In the lab, LaCoO3 (phase not stated) shows a saturation moment per atom of 0.14 μB (epitaxial film under tensile strain). Within DFT-r2SCAN, LaCoO3 (Imma) (-4.5% biaxial strain in the (010) plane) is found to have a net moment of 0.30 μB/atom.
Within PBE+U, BaCrB₃O₇ (Cmme) is found to have a net moment of 0.25 μB/atom.
La₆Ni₆As₁₇ (I4̄3m) was studied in DFT-PBE, where its net moment equals 0.00 μB/atom.
FePtPdNi (Pmmm) was studied in LAK, where its net moment equals 1.27 μB/atom.
Co6GeSi5 (Pmm2) (-2.25% uniaxial strain along [001], other dimensions held) was studied in DFT-PBEsol, where its net moment equals 0.20 μB/atom.
neodymium oxide chloride (Cmme) was studied in DFT-PBE, where its net moment equals 0.00 μB/atom.
Within DFT (LDA), a 2D sheet of AgCrP₂Se₆ (uniaxial ΔL/L_0 = +1.2% along the in-plane direction orthogonal to a shortest lattice vector) is found to have a net moment of 0.30 μB/atom.
CoNi₄Pd₅ (P6̄m2) (fixed CoNi₄Cu₅ cell) was studied in LDA (VWN), where its net moment equals 0.57 μB/atom.
Within DFT-r2SCAN, Ba3ZnMnO6 (R-3c) is found to have a net moment of 0.00 μB/atom.
CdMnTe₂ (P3m1) (at a pressure of 1.5 GPa) was studied in SCAN, where its net moment equals 1.25 μB/atom.
Within PBE+D3(BJ), ReSTe (P-6m2) is found to have a net moment of 0.05 μB/atom.
Within PBE+U, RbCu₂CoO₃ (Pnma) is found to have a net moment of 0.57 μB/atom.
MnFe₃ (P4/mmm) was studied in DFT-PBE, where its net moment equals 1.89 μB/atom.
Experiment gives unstrained Fe0.5Ni0.5 (alloy, Fm-3m) a saturation moment per atom of 1.69 μB (experimental value quoted from Swartzendruber et al.). Within DFT-PBEsol, NiFe (P6̄m2) (uniaxially strained by -2.4% along [11̄00]) is found to have a net moment of 1.54 μB/atom.
TiVO₄ (Cmmm) (-2.4% (100) biaxial strain) was studied in DFT-PBEsol, where its net moment equals 0.17 μB/atom.
CoAg (Pm3̄m) was studied in DFT-PBE, where its net moment equals 0.84 μB/atom.